Simulation summary

compound, symmetry, case, measured, theory, result
ordered Mg0.5Zn0.5KF3, "Fm-3m, no. 225", -, -, HSE, calculated smallest direct gap 8.183 eV
Cd5SSe3Te, Imm2, -, -, HSE, calculated smallest direct gap 1.356 eV
ordered In0.2Al0.8N, "R-3m, no. 166", under an applied pressure of 8 GPa, "In0.2Al0.8N (alloy, P63mc): band gap 4.44 eV (film, in the basal plane, 300 K, spectroscopic ellipsometry)", r²SCAN, calculated smallest direct gap 4.095 eV
ZrPbO4 (zirconium lead oxide), "I-4m2, no. 119", -, -, HSE, calculated smallest direct gap 3.305 eV
GaAl2As3 (gallium aluminum arsenide), "P3m1, no. 156", +2% biaxial strain parallel to (10-10), -, DFT-LDA, calculated smallest direct gap 0.799 eV
MgCd3S2Te2, Pm, -, -, r²SCAN, calculated smallest direct gap 1.095 eV
Hf2TiSiC4, "P3m1, no. 156", under an applied pressure of 8 GPa, -, PBE0, calculated smallest direct gap 2.438 eV
Hf3SnO8, P2, -, -, TPSS, calculated smallest direct gap 4.060 eV
Na2GeMoN4, "I-4, no. 82", uniaxial [001] strain of -0.8%, -, M06, calculated smallest direct gap 3.983 eV
KTl2InF4, Pm, -, -, TASK, calculated smallest direct gap 3.800 eV
Sr2BeN2 (strontium beryllium nitride), "I4/mmm, no. 139", -, -, HSE, calculated smallest direct gap 1.825 eV
MgHg2Te3 (magnesium mercury telluride), "Imm2, no. 44", -, -, evGW0@r2SCAN, calculated smallest direct gap 1.108 eV
ScAl3N4, R3m, -0.75% biaxial strain in the (0001) plane, -, HSEsol, calculated smallest direct gap 4.401 eV
InTaO4 (indium tantalum oxide), "I41/a, no. 88", -, -, HISS, calculated smallest direct gap 5.311 eV
BaSnF6, R-3m, +2% uniaxial strain along [11-20], -, HSE, "calculated smallest direct gap 7.606 eV; energy relative to the unstrained cell 0.992 meV/atom; uniaxial stress, positive in tension 0.999 GPa"
HfTi2GeO8, "Imm2, no. 44", -, -, DD-r2SCANH, calculated smallest direct gap 3.642 eV